Calculated properties

InGa3Al2P6 (space group P-4m2, #115) (-2% (110) biaxial strain) was studied in GGA-PBEsol, where its lowest optical phonon at the zone centre (negative if imaginary) equals 58.03 cm⁻¹.

ordered Ga0.2In0.8N (space group R3m, #160) was studied in GGA-PBE, where its density equals 6.563 g/cm³, its mean distance to the nearest neighbour equals 2.113 Å, its lattice constant a equals 3.496 Å, its lattice constant c equals 42.95 Å and its mean distance from the In site to its 4 nearest neighbours equals 2.165 Å.

Within r²SCAN, Sc5GaN6 (space group P-6m2, #187) is found to have a mean electron mass of 0.56 electron masses.

Within GGA-PBEsol, CdSe (space group Fm-3m, #225) (under uniaxial strain of +2.4% in the [111] direction) is found to have a mean Fermi velocity of 4.340 10⁵ m/s, an energy relative to the unstrained cell of 2.469 meV/atom and a uniaxial stress, positive in tension of 1.532 GPa.

2H-SiC (space group P63mc, #186) (initial structure: wurtzite) was studied in Vashishta (force field), where its volume equals 10.2 Å³ per atom. Experimentally, SiC (P63mc) has a volume of 10.34 Å³/atom (diffraction).

L10 PtFe (space group P4/mmm) (-1.5% biaxial strain in the (110) plane) was studied in GGA-PBEsol (remark: not the ground state), where its lattice constant a equals 2.704 Å, its lattice constant c equals 3.596 Å, its density equals 15.86 g/cm³, its mean distance to the nearest neighbour equals 2.602 Å, its shortest distance from Fe to its first shell of neighbours equals 2.602 Å and its longest distance from Fe to its first shell of neighbours equals 2.704 Å. When unstrained PtFe (CuAu type (L1_0), P4/mmm) is measured, a = 2.719, c = 3.722 Å (primitive tetragonal cell, c/a = 1.369). When unstrained PtFe (tetraferroplatinum, P4/mmm) is measured, the density is 15.07 g/cm³.

Within GGA-PBEsol, ScAs (space group F-43m, #216) is found to have an energy of formation of -0.82 eV per atom. Measurements on ScAs (Fm-3m) find a formation enthalpy of -268 kJ/mol (298 K, thermochemical tables).

GeSi3C3Sn (space group Pm, #6) (-2.4% equibiaxial strain in (010), other strain components zero) was studied in WC, where its calculated band gap equals 0.00 eV.